Computed values

We ran rVV10 on C2H3AgClN in No. 11 (at 3 GPa) and found that its volume is 11.8 Å³/atom.

We ran GGA-PBEsol on Cu4Ni in No. 12 (remark: doubtful: it relaxed to a cell whose proportions differ from the given one's by over 8%) and found that its density of states within about 0.2 eV of the Fermi level is 0.433 states/eV per atom, its Drude plasma energy (mean over directions) is 6.614 eV, its Drude plasma energy (in the basal plane) is 6.681 eV, its Drude plasma energy (along c) is 6.476 eV, its resistivity times mean free path, ρλ (mean over directions) is 7.630 10⁻¹⁶ Ω m² and its resistivity times mean free path, ρλ (in the basal plane) is 7.510 10⁻¹⁶ Ω m².

When InAlN2 in No. 122 (-1.5% uniaxial strain along [001]) is calculated with HSE, the theoretical band gap is 2.53 eV. Experiment gives Al0.5In0.5N (alloy, wurtzite, P63mc) an optical gap of 2.56 eV (film, sputtered on sapphire, degenerate n-type 10^20-10^21 cm-3, Burstein-Moss shifted).

We ran GGA-PBEsol on V6AlSn in No. 38 and found that its energy of formation is -0.11 eV/atom.

We ran GGA-PBEsol on GdVO4 in P2/c (on the lattice of GdTaO4) and found that its lowest optical phonon at the zone centre (negative if imaginary) is -116.4 cm⁻¹.

We ran r²SCAN on Na2SnTeO6 in R3 (-1% uniaxial strain along [0001]) and found that its lowest optical phonon at the zone centre (negative if imaginary) is 146.9 cm⁻¹, its mean electronic relative permittivity is 3.110, its long-wavelength refractive index (mean over directions) is 1.764 and its birefringence (extraordinary less ordinary index) is -0.199.

When TaNbMo10 in No. 12 is calculated with PET-MAD-S 1.6 (machine-learned potential), the transverse speed of sound in a polycrystal is 2.935 km/s and the elastic Debye temperature is 385.8 K.

We ran TM on Heusler ZrPd2In and found that its theoretical band gap is 0.00 eV. Measurements on it find a band gap of 0 eV (Heusler, a metal, no gap).

We ran r²SCAN on PbTa2O6 in No. 12 and found that its theoretical smallest direct gap is 3.826 eV.

When SrAlGaS4 in I222 is calculated with PET-OMat-S (machine-learned potential), the transverse speed of sound in a polycrystal is 2.608 km/s and the elastic Debye temperature is 298.4 K.

When rutile GeO2 in P42/mnm is calculated with HSE, the lattice constant a is 4.409 Å, the lattice constant c is 2.862 Å, the density is 6.247 g/cm³, the mean distance to the nearest neighbour is 1.872 Å, the shortest distance from O to its first shell of neighbours is 1.872 Å and the longest distance from O to its first shell of neighbours is 1.910 Å. As measured, it has a = 4.396 Å (298 K, X-ray powder diffraction) and a density of 6.239 g/cm³ (α, tetragonal, 293 K).

When CaCo2SiGa in No. 107 is calculated with GGA-PBEsol, the lowest optical phonon at the zone centre (negative if imaginary) is 157.0 cm⁻¹.

We ran GAM on SnSiGe2 in No. 25 and found that its volume is 26.5 Å³/atom.

We ran r²SCAN on Mg2Cd2SSe3 in No. 156 (+2% biaxial strain in the (11-20) plane) and found that its lattice constant a is 4.280 Å, its lattice constant c is 14.00 Å, its density is 4.140 g/cm³, its mean distance to the nearest neighbour is 2.573 Å, its shortest distance from Cd to its first shell of neighbours is 2.581 Å and its longest distance from Cd to its first shell of neighbours is 2.682 Å.

When SmNi2P2 in No. 69 (+1% biaxial strain in the (001) plane) is calculated with GGA-PBEsol, the density of states within about 0.4 eV of the Fermi level is 1.740 states/eV per atom, the largest spin moment on one atom is 5.429 μB, the energy relative to the unstrained cell is 2.136 meV/atom and the mean in-plane stress, positive in tension is 2.320 GPa.

We ran BEEF-vdW on CuAu-type CuInS2 (-0.5% biaxial strain in the (001) plane) and found that its volume is 22.2 Å³/atom. Measurements on unstrained CuInS2 (I-42d) find a volume of 21.22 Å³/atom (diffraction).